DFT results

Q: What does HSE06+D3 give for orthorhombic CH4P2Te [P21212] (at 0.5 GPa)?
A: The volume per atom is 17 A^3/atom.

Q: What does MACE-MPA-0 (machine-learned potential) give for orthorhombic Y2ScNbO7 [Cmcm]?
A: The volume per atom is 13 A^3/atom.

Q: What does DFT (r2SCAN) give for trigonal RuTi2O6 [P312]?
A: The volume per atom is 10 A^3/atom.

Q: What does PET-MAD-S 1.6 (machine-learned potential) give for trigonal CaYZn2Ga2 [P-3m1]?
A: The volume per atom is 21 A^3/atom.

Q: What does SevenNet-l3i5 (machine-learned potential) give for orthorhombic Sc3RhNi2Ge3 [Amm2]?
A: The volume per atom is 16 A^3/atom.

Q: What does vdW-DF give for tetragonal Na2HgGeS4 [I-42m]?
A: The volume per atom is 27 A^3/atom.

Task: estimate the hybrid DFT (HSE06) result for PbGeS2O8 [R-3m].
Answer: volume per atom 13 A^3/atom

Q: What does PET-MAD-S 1.6 (machine-learned potential) give for triclinic C24H56BiI9N4 [P-1]?
A: The volume per atom is 13 A^3/atom.
Measurements on it find a volume of 12.49 Å³/atom (290 K, diffraction).